CdSnCuO$_{3}$ (#25); GGA-PBE; volume per atom: 18.2 Å³ per atom
TiSi$_{2}$O$_{6}$ (#5); rigid-ion Morse (force field); volume per atom: 14.4 Å³ per atom
Cd$_{3}$STe$_{2}$ (#8); r²SCAN; volume per atom: 31.7 Å³ per atom
PbAs$_{2}$S$_{2}$Te$_{2}$ (#166); PBE+rVV10L; volume per atom: 25.9 Å³ per atom
MnP-type NiSi; GGA-PBE; volume per atom: 12.2 Å³ per atom [measured: volume = 12.10 Å³/atom (diffraction)]
Si (Pm-3m); PBE+D3; volume per atom: 15.9 Å³ per atom [measured: Si (Fd-3m): volume = 20.02 Å³/atom (300 K, diffraction)]
Ba$_{2}$ZrTiO$_{6}$ (#123), +3% uniaxial strain along [110]; rigid-ion Morse (force field); volume per atom: 13.9 Å³ per atom
SiO$_{2}$ (#180), -1% biaxial strain in the (10-10) plane; LDA; volume per atom: 13.3 Å³ per atom [measured: unstrained SiO2 (P6222): volume = 13.23 Å³/atom (diffraction)]